PtSnS₄, isolated sheet, uniaxial strain ε_xx = +1%, x ∥ shortest lattice vector by DFT (LDA) -> calculated energy gap 1.15 eV
NiAs-type BiNi by AM05 -> lowest q = 0 optical phonon frequency ν_opt (minus sign if imaginary) 95.43 cm-1
Nb₂ScKO₆ (Amm2) by DFT-PBE (remark: doubtful: it includes the strain energy of another functional's geometry) -> formation energy -2.52 eV/atom
NbNaO₃ (Pna2₁), ε_biax = +3% in the (001) plane, all other strains zero by PBE0@PBE -> calculated energy gap 5.19 eV [measured: unstrained NbNaO3 (Pbcm): band gap 3.4 eV (photoconductivity)]
Zr₄SSe₆Te (P3m1), -0.5% isotropic strain within the (0001) plane by PBE+D3(BJ) -> unit cell dimension a 3.713 angstrom, unit cell dimension c 24.41 angstrom, ρ 5.687 g/cm³, mean NN distance 2.676 angstrom, shortest bond length from S to its first coordination sphere 2.556 angstrom, longest center-to-vertex distance in the S coordination polyhedron 2.556 angstrom
NbTaNa₂O₆ (R3̄) by DFT-PBEsol -> calculated smallest valence-to-conduction band gap at the same k-point 2.321 eV
Mo₃WS₈ (Cm), uniaxial [001] strain of +1% by PBE+D3(BJ) -> calculated energy gap 0.78 eV
CdCr2Se4 (Fd-3m), on the lattice of CuCr2Se4 by DFT-PBE -> max. atomic spin moment m_s 2.724 Bohr magnetons
MnGeO₃ ilmenite, uniaxial [0001] strain of -3.6% by DFT-r2SCAN -> avg. transverse strain ε_T 0.860 %
Zn4SSe3 (P-6m2) by PBEsol+U (remark: doubtful) -> orientationally averaged electronic relative permittivity ε_r,∞ 7.037, long-wavelength index of refraction (isotropic average) 2.653
NiCo₂FeB₂ (Fmm2), -3% isotropic strain within the (100) plane by DFT-PBE -> net spin moment 0.65 μB/atom
CoPtNiAl (Pmmm) by DFT-PBEsol -> atomic volume 12.2 Å3/atom
CdI2-type NiO₂ by DFT (LDA) -> atomic volume 9.3 Å3/atom
Fe₂MnAg₃O₆ (P3̄m1) by PBE+U -> formation energy -1.29 eV/atom
B8 FeO, uniaxial [112̄0] strain of +1.5% by DFT-PBEsol -> net spin moment 0.00 μB/atom
Ta₂LiAgS₆ (Cmmm), under an applied pressure of 4.5 GPa by DFT-r2SCAN -> atomic volume 19.1 Å3/atom
hexagonal BaTiO3 (P63/mmc) by PET-OMat-S (machine-learned potential) -> lowest q = 0 optical phonon frequency ν_opt (minus sign if imaginary) -175.8 cm-1
Ti₃SiGe₄ (P4̄3m) by PET-OMat-S (machine-learned potential) (remark: doubtful: the cell is unstable against strain in DFT) -> elastic modulus C11 57.79 GPa, elastic modulus C12 62.90 GPa, elastic modulus C44 -29.41 GPa
SnO (P6₃mc) by rev-vdW-DF2 -> atomic volume 20.1 Å3/atom [measured: SnO (P4/nmm): volume 17.48 Å³/atom (diffraction)]
Mg₂GeSiO₆ (Cc), +1.2% isotropic strain within the (010) plane by DFT-PBEsol -> longest center-to-vertex distance in the Mg coordination polyhedron 2.447 angstrom, lattice strain perpendicular to the (010) planes -0.953 %
SnKF₃ (Pm3̄m) by DFT-PBEsol -> ρ 3.549 g/cm³, mean NN distance 2.517 angstrom, unit cell dimension a 4.649 angstrom, avg. NN distance at the Sn site (6 neighbors) 2.325 angstrom
Ti₂TaBa₃O₉ (P4/mmm), -2% isotropic strain within the (001) plane by DFT-r2SCAN -> lattice strain perpendicular to the (001) planes 1.604 %
Co₇Cu (P4/mmm) by DFT (LDA) -> net spin moment 1.38 μB/atom
antiperovskite Ca₃SbN, uniaxial [110] strain of +2% by DFT-PBE -> calculated smallest valence-to-conduction band gap at the same k-point 0.399 eV
NiPd₂Mn (Pmm2) by PET-OMat-S (machine-learned potential) -> lowest q = 0 optical phonon frequency ν_opt (minus sign if imaginary) 115.7 cm-1
orthorhombic tridymite (SiO₂) (C222₁), +2% isotropic strain within the (001) plane by DFT-PBE -> longest center-to-vertex distance in the O coordination polyhedron 1.637 angstrom, lattice strain perpendicular to the (001) planes -0.026 %
Si₂GeSn (P3m1), -3% isotropic strain within the (0001) plane by DFT-r2SCAN (remark: without LO-TO splitting) -> ω_max(Γ) 400 cm-1
AlGa₂ScN₄ (Pm), uniaxial [010] strain of +1% by SevenNet-l3i5 (machine-learned potential) -> elastic strain energy 0.815 meV/atom, σ (uniaxial, tension positive) 2.139 GPa
Hg₄S₂SeTe (P3m1), P3m1 atomic arrangement with 40% mixed pairs by PBE0 -> calculated energy gap 0.21 eV
WCrP2I2 (P-6m2), on the lattice of WMoP2I2 by DFT (LDA) (remark: doubtful) -> density of electronic states g(E) within roughly 0.2 eV on either side of the Fermi level 0.705 states/eV per atom
In₃PAsBi (Pm), +0.8% isotropic strain within the (001) plane by DFT-PBE -> longest center-to-vertex distance in the Bi coordination polyhedron 2.915 angstrom, lattice strain perpendicular to the (001) planes -0.469 %
PtCu₃ (Imm2) by DFT-PBEsol -> atomic volume 12.5 Å3/atom